{"compound": "intermetallic NbAg", "space_group": "Cmmm", "method": "DFT-PBEsol", "bulk modulus B [GPa]": 157}
{"compound": "calcium lead titanium oxide CaPbTi2O6", "space_group": "P4mm", "method": "GLLB-SC", "remark": "doubtful", "hole eff. mass (directional harmonic avg.) [mₑ]": 0.934}
{"compound": "CuPt-ordered In0.5Ga0.5Sb", "system": "(0001)-plane biaxial strain: +2.4%", "method": "PET-OMat-S (machine-learned potential)", "remark": "without LO-TO splitting", "highest-frequency Γ mode without LO–TO splitting [cm-1]": 187}
{"compound": "As2STe2", "system": "two-dimensional (2D) nanosheet", "method": "DFT-PBEsol", "remark": "doubtful", "ionization potential [eV]": 5.8}
{"compound": "ordered Si0.5Ge0.5", "space_group": "Imm2", "system": "in the SiSn lattice", "method": "MACE-MPA-0 (machine-learned potential)", "arithmetic mean of the Voigt and Reuss shear moduli [GPa]": 24.29, "Hill Young's modulus E_H [GPa]": 55.91, "isotropic Poisson ratio (VRH)": 0.151, "polycrystalline longitudinal sound velocity [km s⁻¹]": 4.519, "transverse wave speed c_T in a polycrystalline solid [km s⁻¹]": 2.898, "Debye temperature from elastic constants [K]": 308.8}
{"compound": "SiPb", "space_group": "Fm-3m", "method": "DFT-PBEsol", "remark": "without LO-TO splitting", "highest-frequency Γ mode without LO–TO splitting [cm-1]": 193}
{"compound": "calcium cadmium zinc oxide CaCdZn2O4", "space_group": "Amm2", "system": "+3% (010) biaxial strain, out-of-plane dimension fixed", "method": "DFT-PBEsol", "hole eff. mass (directional harmonic avg.) [mₑ]": 0.555, "elastic strain energy [meV/atom]": 18.90, "mean in-plane normal stress in the tension-positive convention [GPa]": 7.081}
{"compound": "chromium oxide CrO3", "space_group": "Ama2", "system": "(010)-plane biaxial strain: -0.8%", "method": "DFT (LDA)", "remark": "doubtful", "effective mass of electrons [mₑ]": 5.25}
{"compound": "Tm2CrB2", "space_group": "Pnma", "method": "DFT-PBE", "ΔE_f [eV per atom]": 0.0}
{"compound": "cubic Na3SbSe4", "system": "(001)-plane biaxial strain: +2.4%", "method": "hybrid DFT (HSE06)", "calculated VBM–CBM gap [eV]": 1.9}
{"compound": "hexagonal LaBr3", "system": "(0001)-plane biaxial strain: -1.2%", "expt.": "unstrained LaBr3 (P63/m): volume 30.98 Å³/atom (diffraction)", "method": "vdW-DF2", "volume per atom [Å³ per atom]": 34}
{"compound": "ordered GaP0.25As0.75", "space_group": "Amm2", "method": "DFT-PBE", "ΔE_f [eV per atom]": -0.4}
{"compound": "YAlO3", "space_group": "R32", "expt.": "YAlO3 (P63/mmc): volume 12.34 Å³/atom (diffraction)", "method": "DFT-PBE", "volume per atom [Å³ per atom]": 12}
{"compound": "ZrHfSiO6", "space_group": "P3m1", "method": "DFT-PBEsol", "mass per unit volume [g/cm3]": 7.415, "mean nearest-neighbour distance [Å]": 1.994, "cell length a [Å]": 3.541, "length of lattice vector c [Å]": 8.120, "Si-site bond length averaged over the 8 nearest neighbours [Å]": 2.016}
{"compound": "lanthanum yttrium gallium oxide LaYGa2O6", "space_group": "R32", "system": "external pressure of 5 GPa", "method": "HSE06@PBE", "calculated smallest direct gap [eV]": 5.416}
{"compound": "Sc2TaVO8", "space_group": "I-4", "method": "r2SCAN+rVV10", "volume per atom [Å³ per atom]": 11}
{"compound": "GeBi4Te7", "space_group": "P-3m1", "system": "external pressure of 4 GPa", "expt.": "GeBi4Te7 (P-3m1) at ambient pressure: band gap 0.21 eV (electrical resistivity)", "method": "B3LYP", "remark": "doubtful: the step to a band edge, which was taken from another method's bands, may not hold here", "calculated VBM–CBM gap [eV]": 0.9}
{"compound": "potassium barium vanadium oxide KBa2V3O10", "space_group": "P4/mmm", "method": "PBE+U", "ΔE_f [eV per atom]": -2.6}
{"compound": "ordered In0.125Al0.875N", "space_group": "P3m1", "method": "DFT-PBEsol", "ΔE_f [eV per atom]": -1.3}
{"compound": "scandium aluminum nitride Sc5Al2N7", "space_group": "R-3m", "method": "PET-MAD-S 1.6 (machine-learned potential)", "ΔE_f [eV per atom]": -2.0}
{"compound": "ordered Zn0.5Cd0.5S", "space_group": "P4/mmm", "method": "DFT-PBEsol", "lowest zone-center optical phonon frequency (negative if imaginary) [cm-1]": -59.74}
{"compound": "ordered KTa0.5Nb0.5O3", "space_group": "P4/mmm", "expt.": "KTa0.5Nb0.5O3 (alloy): band gap 3.6 eV", "method": "DFT (r2SCAN)", "calculated VBM–CBM gap [eV]": 2.0}
{"compound": "titanium niobium molybdenum carbide TiNb3Mo2C3", "space_group": "P3m1", "method": "DFT-PBE", "volume per atom [Å³ per atom]": 13}
{"compound": "yttrium indium nitride YIn5N6", "space_group": "P2/m", "system": "in the YSc5N6 lattice", "method": "DFT-PBEsol", "calculated smallest direct gap [eV]": 0.582}
{"compound": "Zn6S5Se", "space_group": "P3m1", "system": "-3% (0001) biaxial strain, out-of-plane dimension fixed", "method": "DFT-PBEsol", "effective mass of electrons [mₑ]": 0.17}
{"compound": "intermetallic Ni3Fe", "space_group": "Pmmn", "method": "BLYP", "remark": "doubtful: it includes the strain energy of another functional's geometry", "total energy with respect to the Pm-3m structure [meV/atom]": 15.10}
{"compound": "NaCl-type InSe", "method": "revPBE+D3(BJ)", "electronic DOS in a window of about ±0.2 eV centered on the Fermi energy [states/eV per atom]": 0.483, "average electron speed at the Fermi level [10⁵ m/s]": 8.622}
{"compound": "VSnSe4", "space_group": "P-3m1", "system": "on the lattice of VSnS4", "method": "PBE+D3(BJ)", "electronic DOS in a window of about ±0.2 eV centered on the Fermi energy [states/eV per atom]": 0.365, "DOS spin polarization near E_F [%]": 27.63, "largest atomic spin magnetic moment [μ_B]": 1.005}
{"compound": "w-BN", "space_group": "P63mc", "expt.": "BN (F-43m): volume 5.91 Å³/atom (diffraction)", "method": "PET-MAD-S 1.6 (machine-learned potential)", "volume per atom [Å³ per atom]": 6}
{"compound": "Ru7Ir3", "space_group": "P3m1", "method": "DFT-PBEsol", "cell length a [Å]": 2.701, "length of lattice vector c [Å]": 21.44, "mass per unit volume [g/cm3]": 15.74, "mean nearest-neighbour distance [Å]": 2.632, "shortest Ru nearest-neighbour distance [Å]": 2.598, "first-shell Ru bond distance (max.) [Å]": 2.701}
{"compound": "intermetallic Mg2NiCd2Zn", "space_group": "F222", "method": "DFT-PBEsol", "ΔE_f [eV per atom]": -0.1}
{"compound": "wurtzite GaN", "space_group": "P6_3mc", "system": "external pressure of 2.5 GPa", "expt.": "GaN (hexagonal, P63mc) at ambient pressure: band gap 3.4 eV", "method": "GW (G0W0 from PBE)", "calculated smallest direct gap [eV]": 2.948}